- Ag₂PdI₄ (space group No. 64): hybrid DFT (HSE06) calculated band gap 1.15 eV
- LiAs (space group No. 14): G0W0 with spin-orbit coupling calculated band gap 1.19 eV
- K₃SbSe₃S (space group No. 36): hybrid DFT (HSE06) calculated band gap 2.52 eV
- Li4PdPt3H4 (space group P4mm): vdW-DF-cx calculated band gap 0.00 eV
- SrCaIBr₃ (space group No. 4): hybrid DFT (HSE06) calculated band gap 4.87 eV
- CsPbF₃ (space group No. 160): hybrid DFT (HSE06) calculated band gap 4.36 eV
- thortveitite-type Mg₂As₂O₇: G0W0 with spin-orbit coupling calculated band gap 6.87 eV
- chalcopyrite GaAs₀.₅P₀.₅ (space group No. 122): hybrid DFT (HSE06) calculated band gap 2.06 eV; vs experiment: GaAs0.5P0.5 (alloy, F-43m): band gap = 2.0 eV (300 K)
- MgGa₂Te₄ (space group No. 82): hybrid DFT (HSE06) calculated band gap 2.17 eV
- AgMoO₂(AsO₄) (space group No. 62): DFT (r2SCAN) calculated band gap 1.96 eV
- KICl (space group No. 139): hybrid DFT (HSE06) calculated band gap 2.56 eV
- BaReH9 (space group P63/mmc): hybrid DFT (HSE06) calculated band gap 5.03 eV
- CaAu₂Cl₄ (space group No. 140): hybrid DFT (HSE06) calculated band gap 3.54 eV
- ordered Rb₀.₅K₀.₅Br₃ (space group No. 10): hybrid DFT (HSE06) calculated band gap 3.27 eV
- BeP₂O₆ (space group No. 5): hybrid DFT (HSE06) calculated band gap 7.80 eV
- Li₅ReN₄ (space group No. 59): hybrid DFT (HSE06) calculated band gap 4.08 eV
- RbPd₂As₂ (space group No. 62): r2SCAN+rVV10 calculated band gap 0.00 eV
- TaNbO4Br2 (space group P21/m): hybrid DFT (HSE06) calculated band gap 2.46 eV
- KLiSiF6 (space group P312): hybrid DFT (HSE06) calculated band gap 9.73 eV
- KSbP₂S₆ (space group No. 19): hybrid DFT (HSE06) calculated band gap 3.23 eV; vs experiment: KSbP2S6 (P21): optical gap = 2.9 eV (give or take 0.1, at room temperature, by diffuse reflectance, on a powder)
- LiGaSe₂ (space group No. 33): hybrid DFT (HSE06) calculated band gap 3.21 eV; vs experiment: band gap = 3.57 eV
- Ba₂Ge₂TeO₉ (space group No. 23): DFT (r2SCAN) calculated band gap 2.18 eV
- ordered SnBr₁.₇₅Cl₀.₂₅ (space group No. 6): hybrid DFT (HSE06) calculated band gap 3.40 eV
- WO₃ (space group No. 161): hybrid DFT (HSE06) calculated band gap 3.74 eV; vs experiment: WO3 (phase not stated): band gap = 2.8 eV (indirect, approximate)
- Ba₂ThTeO₆ (space group No. 148): DFT (r2SCAN) calculated band gap 2.66 eV
- LiH (space group No. 194): hybrid DFT (HSE06) calculated band gap 2.71 eV
- CsLuF₄ (space group No. 63): r2SCAN+rVV10 calculated band gap 6.15 eV
- InSe (space group No. 58): hybrid DFT (HSE06) calculated band gap 1.18 eV; vs experiment: InSe (layered): band gap = 1.29 eV (indirect)
- KMg₄InAs₄ (space group No. 119): hybrid DFT (HSE06) calculated band gap 0.96 eV
- In₂Se₃ (space group No. 44): DFT (r2SCAN) calculated band gap 0.68 eV; vs experiment: In2Se3 (α): band gap = 1.2 eV
- Wadsley–Roth Nb₉O₂₁(PO₄) (space group No. 82): hybrid DFT (HSE06) calculated band gap 3.69 eV
- LiY3SiSe6S (space group P21): hybrid DFT (HSE06) calculated band gap 2.85 eV